DFT results

Compound  Symmetry  System  Method  Volume [A^3/atom]  observed
TaVNi2Al2  P-4m2  -  r2SCAN meta-GGA  15  -
orthorhombic CsAuCdTe2  #67  -  r2SCAN meta-GGA  37  -
tetragonal SrAuCuSi2  #119  +0.8% uniaxial strain along [001]  HSE06 hybrid DFT  19  -
tetragonal ordered Zr2Si0.75Ge0.25  #89  -  TM  19  -
trigonal ordered Sc0.25Al0.75N  #156  -0.5% biaxial strain in the (0001) plane  vdW-DF2  12  -
tetragonal InNiSn  #131  -  PET-OMat-S (machine-learned potential)  21  -
monoclinic Hg2ZnSeTe2  #8  -  GGA-PBEsol  30  -
MgZn4O5  I4/mmm  -0.75% biaxial strain in the (100) plane  rigid-ion Morse (force field)  9  -
monoclinic In2Ga3As4Sb  #8  -  r2SCAN meta-GGA  26  -
tetragonal Ag4IrCu  #97  -  BEEF-vdW  18  -
trigonal K3Cl2Br  #164  -  SevenNet-0+D3(BJ) (machine-learned potential)  32  -
Ba2TcH7  Cm  -  GGA-PBEsol  14  -
cubic Sc3SiC  #221  -  DFT-LDA  16  -
trigonal In5AlP4As2  #156  -  GGA-PBEsol  25  -
Li2CdSiSe4  I-4  -  HSE06 hybrid DFT  24  -
tetragonal HfIr2Cu  #139  -  DFT-LDA  15  -
tetragonal Cs2GeCl5Br  #107  -  r2SCAN meta-GGA  32  -
trigonal Ge2As2Te5  #164  -  r²SCAN+rVV10  27  -
β-molybdenum digermanide  #139  -  GGA-PBEsol  15  MoGe2 (Pnma): volume 15.65 Å³/atom (diffraction)
Ca3MgN  Pm-3m  -  WC  24  -
Ba2Au2Sn  Immm  +1.5% biaxial strain in the (100) plane  r2SCAN meta-GGA  31  -
tetragonal WCo  #123  -  DFT-LDA  12  -
BePbSb2  I-42d  +2% biaxial strain in the (100) plane  GGA-PBEsol  29  -
trigonal Cu3O  #162  at 6 GPa  HSE06 hybrid DFT  11  -